Simulation summary

## Zr5HgC4 in P-3m1, #164
DFT (r2SCAN) results
magnetic moment: 0.00 μB per atom

## LiGeTaWO8 in P-421m
DFT (r2SCAN) results
calculated E_gap: 3.13 eV

## Y2Au in Pnma, #62
DFT (r2SCAN) results
volume: 26.4 Å³/atom
expt.: volume 26.05 Å³/atom (293 K, diffraction)

## La4YAu2Bi in C2/m, #12, V_Bi^0
r2SCAN+rVV10 results
change in net magnetic moment per vacancy: 0.00 μ_B

## BaNi2Ge2 in I4/mmm, #139
the RPA on two polymorphs (on r2SCAN's orbitals) results
E_RPA − E_RPA(other polymorph): 31 meV/atom

## Tb4MgNi in F-43m
DFT (r2SCAN) results
rigidity modulus: 22 GPa
modulus of elasticity: 58 GPa

## BeGeSi2As2 in Cmc21, #36
DFT (r2SCAN) results
calculated E_gap: 0.86 eV

## CHP in R3m
r2SCAN+rVV10 results
formation energy from the elements: 0.09 eV/atom

## CdRh2S4 in Fd-3m
hybrid DFT (HSE06) results
calculated minimum vertical gap between the valence and conduction bands: 2.12 eV
bandgap calculated with spin–orbit coupling (SOC): 1.95 eV

## Hf2IrN2 in I4/mmm, #139, V_N^0
DFT (r2SCAN) results
change in net magnetic moment per vacancy: 0.00 μ_B

## BaTmCuS3 in Pnma, #62
DFT (r2SCAN) results
volume: 23.5 Å³/atom

## Ni8CuZn2Si12P in F-43m, #216
DFT-PBEsol results
rigidity modulus: 47 GPa
modulus of elasticity: 129 GPa

## Sr3PtHf2O9 in P21/c, #14
DFT (r2SCAN) results
rigidity modulus: 89 GPa
modulus of elasticity: 227 GPa

## RbMg6(BF4)F12 in P-1, #2
DFT (r2SCAN) results
volume: 11.7 Å³/atom

## PbZn2(PO4)2 in P21/c, #14
DFT (r2SCAN) results
rigidity modulus: 19 GPa
modulus of elasticity: 52 GPa

## NaNbS6 in Cc
r2SCAN+rVV10 results
formation energy from the elements: -0.68 eV/atom

## Re3Ge7 in Cmcm
DFT (r2SCAN) results
rigidity modulus: 109 GPa
modulus of elasticity: 268 GPa

## Zr4Fe6AlSi in P-3m1, #164
DFT (r2SCAN) results
K_0: 138 GPa

## MoNi6Si(111) slab in Fm-3m, #225
DFT (r2SCAN) results
γ_surf: 1.92 J/m2

## Ba16InAl7TaSb7S40 in Cm, #8
HSEsol results
bandgap calculated with spin–orbit coupling (SOC): 1.59 eV
theoretical density: 4.17 g/cc
E_hull (compound itself excluded from the hull): 26 meV/atom

## wurtzite GaN(10-10) slab
DFT (r2SCAN) results
ionization energy: 5.86 eV
expt.: GaN (P63mc): ionisation energy 7.5 eV (p-type; sum of electron affinity and band gap)

## La2NdO4 in P3m1
DFT (r2SCAN) results
volume: 20.1 Å³/atom

## La2RuVO6 in P21/c, #14
DFT (r2SCAN) results
maximum magnetic moment on an individual atom: 0.94 μ_B
net magnetization: 0.10 T
energy of the lowest non-ferromagnetic order relative to the ferromagnetic state: 2 meV per magnetic atom

## delafossite CuInO2 in R-3m, #166
DFT (r2SCAN) results
rigidity modulus: 40 GPa
modulus of elasticity: 109 GPa

## InTe(01-18) slab in R3m, #160
r2SCAN+rVV10 results
remark: may be polar
γ_surf: 0.44 J/m2

## La6Pd7Se3 in P4/mmm, #123
DFT (r2SCAN) results
volume: 23.6 Å³/atom

## Mg(OH)F in P-3m1, #164
r2SCAN+rVV10 results
formation energy from the elements: -2.60 eV/atom

## skutterudite Co2Ge3S3 in R-3, #148, V_S^0
DFT (r2SCAN) results
change in net magnetic moment per vacancy: 0.00 μ_B

## TlAl7Cr7GeSb8O48 in C2
r2SCAN+U results
theoretical density: 5.84 g/cc
E_hull (compound itself excluded from the hull): 41 meV/atom

## Li2ZnGeO4 in Pc, #7
hybrid DFT (HSE06) results
calculated E_gap: 5.09 eV

## Pt6CuGa(111) slab in Fm-3m, #225
RPBE results
remark: on the Pt3Cu side of (111), nearest to Pt
dissociative adsorption barrier of gas-phase H2 (RPBE): 0.14 eV
RPBE transition-state energy for H2 dissociation: 0.14 eV

## ZnBeTe2 in I-42d, #122
DD-r2SCANH with spin-orbit coupling results
calculated E_gap: 2.76 eV